- MnP-type PtSi (010), 7.3 Å slab: MACE-MPA-0 (machine-learned potential) E_surf 1.5 J m-2
- MAX-phase GaTa₂C (10-10), 10.7 Å slab: PBEsol WF 4.3 eV
- BiSbSe₃, neutral missing selenium atom (VSe) (next to 3 Bi and 3 Sb) in a sheet, supercell size: 35 atoms: PBE0@PBE (remark: doubtful) CBM depth below vacuum 4.3 eV
- In₈P₃As₂Sb₃ (Pm, No. 6): LDA (remark: doubtful: it includes the strain energy of another functional's geometry) heat of formation -0.1 eV per atom
- beta-Sn (I41/amd), (110) surface, 6.3 Å film: PBE WF 4.1 eV [measured: Sn (I41/amd): work function 4.42 eV]
- Ta₂O₅ (010) (Cmmm, No. 65), 6.6 Å slab: r2SCAN CBM depth below vacuum 3.6 eV [measured: Ta2O5 (phase not stated): electron affinity 3.2 eV]
- ordered Al₀.₆₂₅In₀.₃₇₅N (Cm, No. 8): PBE alloy formation enthalpy from the P63mc parent compounds InN and AlN 56.32 meV/atom
- MgZn4O5 (R-3m), neutral Mg vacancy, 40-atom cell, from the pure elements: PBEsol+D3(BJ) (remark: doubtful: it includes the strain energy of another functional's geometry) ΔEf 7.4 eV